[r2SCAN] Ti2Pd3 (Cmcm), (100) surface: work function = 4.76 eV
[r2SCAN] SrZn₂P₂ (#164): r2SCAN high-frequency relative permittivity = 9.52
[r2SCAN] NaAl₃Si₃O₁₁ (#14): mean atomic volume = 12.6 Å³/atom
[r2SCAN] Fe5Ga (C2/m): formation energy = -0.09 eV per atom
[r2SCAN] In₄GeS₃(101) surface (#139): surface formation energy = 0.46 J m⁻²
[PBEsol+DMFT at 600 K with a fixed double counting, paramagnetic] Ni₂CrS₄ (#8), double counting: fixed, bands: pbesol, kelvin: 600: charge gap of the paramagnetic DMFT solution = 0.0 eV, largest screened local moment along one axis from paramagnetic DMFT = 2.86 Bohr magnetons, max. local √⟨m_z²⟩ (DMFT) = 3.16 Bohr magnetons
[r2SCAN] Ti2Cu3 (I4/mmm), (001) surface: work function = 4.25 eV
[r2SCAN] YSb₃S₆(101̄) surface (#11): IP = 5.83 eV
[r2SCAN] Ca₂MoO₄ (#61): formation energy = -2.75 eV per atom
[r2SCAN] V₃MoO₆ (#146): B_0 = 213 GPa
[r2SCAN] Sr₄Zn (#139): shear modulus of elasticity = 10 GPa, modulus of elasticity = 25 GPa
[r2SCAN+U] antipovite (Cu₅O₂(PO₄)₂): B_0 = 79 GPa
[r2SCAN] Y₃Au(101) surface (#62): surface formation energy = 1.11 J m⁻²
[linear response in r2SCAN] Zr2MoIn (P4/mmm): λ_ep (r2SCAN) = 0.53
[r2SCAN] tungsten hemiboride(312) surface (#140): surface formation energy = 3.50 J m⁻²
[r2SCAN] MnFeB₂ (#26): ρ = 6.61 g cm⁻³, E_hull (compound itself excluded from the hull) = 18 meV atom⁻¹, cohesive energy = 5.44 eV per atom, density of states at the Fermi energy = 0.46 per eV per atom
[r2SCAN] orthorhombic nickel monogermanide(210) surface, nonmagnetic calculation: surface formation energy = 1.44 J m⁻²
[r2SCAN+U] iron(II) ultraphosphate (#2) (remark: the magnetic order is undecided): net spin moment = 0.00 μB/atom
[r2SCAN] Cu₂In₂Se₃S (#5): formation energy = -0.58 eV per atom
[r2SCAN] common salt(213̄0) surface (#194): surface formation energy = 0.20 J m⁻²; vs observed: NaCl (phase not stated): surface energy = 0.3 J/m² (77 K, in liquid nitrogen)
[r2SCAN+rVV10] KNa₂YI₆(101̄7) surface (#146) (remark: perhaps lowered by a distortion): surface formation energy = 0.21 J m⁻²
[the RPA on formation and cohesion (on r2SCAN's orbitals)] ZnGa₂GeN₄ (#121): RPA formation energy = -0.47 eV per atom, RPA cohesive energy = 4.16 eV per atom
[HSE06] Li4TiS4 (I-42m): computed smallest valence-to-conduction band separation at the same k-point = 3.93 eV
[DD-r2SCANH with spin-orbit coupling] arsenic monosulfide (#15): DD-r²SCANH E_g(min. direct) − E_g(fundamental) = 0.17 eV
[r2SCAN+U] Fe₈O₉ (#1): B_0 = 155 GPa
[r2SCAN] A15 Ti₃Ir: mean atomic volume = 15.7 Å³/atom; vs observed: volume = 15.64 Å³/atom (diffraction)
[r2SCAN] HoCd₄(001) surface (#74): work function = 4.08 eV
[r2SCAN+rVV10] CuScSe₂ (#122): mean atomic volume = 23.9 Å³/atom
[r2SCAN+U] HfVI₆ (#146) (remark: the magnetic order is undecided): largest atom-resolved magnetic moment = 2.69 Bohr magnetons, magnetization = 0.11 T, energy gain of the FM state over the most stable alternative spin configuration = 0.0 meV per magnetic atom
[r2SCAN] L12 Co₃Pt: shear modulus of elasticity = 101 GPa, modulus of elasticity = 260 GPa
[r2SCAN with independent particles and G0W0's gap, at long wavelengths] Mg₆GeO₈ (#225), gap: G0W0, wavelength: 150, thickness: 500: long-wavelength refractive index (IPA) = 1.64, zero-frequency birefringence at the independent-particle level = 0.000
[PBEsol] half-Heusler yttrium platinum antimonide: formation energy = -1.23 eV per atom